| Compound | Space group | Case | Functional | Remark | Result | experiment |
|---|---|---|---|---|---|---|
| BaHfN2 | P4/nmm | (001)-oriented surface | r2SCAN+rVV10 | - | specific surface energy 0.73 J/m2 | - |
| Bi3Pd3O11 | Pn-3 | - | r²SCAN | - | bulk modulus K 157 GPa | - |
| Bi2NiMn2O8 | C2/m | - | r2SCAN+U+rVV10 | - | enthalpy of formation -1.58 eV per atom | - |
| MgZn2Te2Se | P3m1 | - | r2SCAN+rVV10 | - | bulk modulus K 51 GPa | - |
| Cs3TaO3(O2) | Pnma | - | HSE06 | - | theoretical E_g (direct) 5.41 eV; theoretical E_g^SOC 5.36 eV | - |
| dicalcium ferrite (Ca2Fe2O5) | Ima2 | - | r²SCAN | - | largest atom-resolved magnetic moment 3.73 μ_B; volume magnetization μ_0M 0.00 T; energetic preference for ferromagnetism over the lowest-lying alternative ordering -302 meV per magnetic atom | Ca2Fe2O5 (Pnma): ordered moment = 4.5 μB (for Fe, 4.2 K) |
| Zn(OH)Cl | Pbca | (013)-oriented surface | r²SCAN | - | specific surface energy 0.25 J/m2 | - |
| Sc5AgHg2 | I4/mcm | - | r²SCAN | - | D_calc 6.98 g/cm³; formation energy ΔE_cp relative to the most competing phases 88 meV atom⁻¹; cohesive energy of the solid 3.29 eV per atom; DOS at E_F 1.02 per eV per atom | - |
| Mg3Al6Si2C8 | P2_1/c | - | HSE06 | - | theoretical E_g (direct) 2.86 eV | - |
| beta-calcium orthosilicate | - | site: Ca2 | a calculation of Ce³⁺'s light (r2SCAN+U ΔSCF and a learned potential's force constants) | - | width of each of the two Ce³⁺ emission bands at 300 K 316 meV | - |
| Hf5TiC6 | P-3m1 | - | r²SCAN | - | net spin moment 0.00 μB/atom | - |
| Y2GaSn | P2_1/m | - | r²SCAN | - | bulk modulus K 72 GPa | - |
| Pd3As2P4 | Pbca | - | r²SCAN | - | average volume per atom 17.5 Å³/atom | - |
| TiW(PO4)3 | R3c | - | r2SCAN+U | - | average volume per atom 13.6 Å³/atom | - |
| Ti2W2AlC3 | P6_3/mmc | - | r2SCAN, harmonic | - | r2SCAN frequency of the lowest optical mode at Γ (negative values denote imaginary frequencies) 50 cm-1; frequency of the top phonon branch at Γ at the r2SCAN level, ignoring LO-TO splitting 742 cm-1; lowest phonon frequency at cell-doubling wave vectors from r2SCAN (negative values denote imaginary modes) 29 cm-1; largest-magnitude imaginary frequency in the r2SCAN phonon spectrum (shown as negative, 0 if none) 0 cm-1; highest frequency in the r²SCAN phonon dispersion 742 cm-1; mean vibrational frequency from the r²SCAN functional 387 cm-1 | - |
| CsGaS2-mC16 | - | - | r²SCAN | - | net spin moment 0.00 μB/atom | - |
| TiW2O6 | Pbcn | (310)-oriented surface | r²SCAN | - | specific surface energy 1.27 J/m2 | - |
| NiCu4Zn | P-6 | - | r²SCAN | - | enthalpy of formation -0.05 eV per atom | - |
| CoGa3Si2O10 | P2_12_12 | - | r²SCAN | - | bulk modulus K 161 GPa | - |
| CoPt2Cu | P4/mmm | V_Co^× | r²SCAN | - | ΔM_tot per vacancy -2.05 μ_B | - |
| MnHfN2 | Pna21 | - | HSE06 | - | theoretical E_g (direct) 3.30 eV; theoretical E_g^SOC 2.52 eV; D_calc 7.75 g/cm³; formation energy ΔE_cp relative to the most competing phases 52 meV atom⁻¹ | - |
| gamma-elemental iron | - | - | r²SCAN | - | D_calc 7.65 g/cm³; formation energy ΔE_cp relative to the most competing phases 101 meV atom⁻¹; DOS at E_F 0.76 per eV per atom | density = 7.65 g/cm³ (γ, fcc, high-temperature phase) |
| α-quartz germanium(IV) oxide | P3_221 | - | HSE06 | - | HSE06 Raman shift of the most intense line above 50 cm⁻¹ 431 cm-1; HSE06 Raman efficiency of the most intense line above 50 cm⁻¹ 192.5 10⁻⁹ per cm and steradian; HSE06 Raman efficiency summed over all non-longitudinal modes above 50 cm⁻¹ 281.5 10⁻⁹ per cm and steradian; fraction of the total integrated Raman intensity in the strongest peak (HSE06) 68 %; HSE06 maximum zone-center phonon frequency without the non-analytical term correction 971 cm-1 | highest zone-centre phonon = 960 cm⁻¹ (Raman) |
| Ca2VO4 | Pbam | - | HSE06 | the magnetic order is undecided | largest atom-resolved magnetic moment 0.79 μ_B; volume magnetization μ_0M 0.14 T; energetic preference for ferromagnetism over the lowest-lying alternative ordering 0.0 meV per magnetic atom | - |
| Sb2Si2O7 | P-1 | - | DD-r2SCANH with spin-orbit coupling | - | theoretical energy gap 6.36 eV | - |
| NaCrTiO4 | P2_1/c | - | r²SCAN | - | D_calc 4.37 g/cm³; formation energy ΔE_cp relative to the most competing phases -9 meV atom⁻¹; cohesive energy of the solid 5.70 eV per atom | - |
| NaYb2HfTa7C9 | R3m | no spin | r²SCAN | - | average volume per atom 13.4 Å³/atom | - |
| Cs2Ge2SiO7 | Cc | - | HSE06 | - | theoretical E_g (direct) 4.91 eV | - |
| Ag3Ir4O14 | R-3m | - | r²SCAN | - | net spin moment 0.00 μB/atom | - |
| CaYAl | P6_3/mmc | - | r²SCAN | - | net spin moment 0.00 μB/atom | - |
| barium indium oxide (Ba2In2O5) | I4_122 | (105)-oriented surface | r²SCAN | may be polar | specific surface energy 0.90 J/m2 | - |
| Ni2Zn3Sn2 | P63/mmc | - | r²SCAN | - | G 32 GPa; E-modulus 87 GPa | - |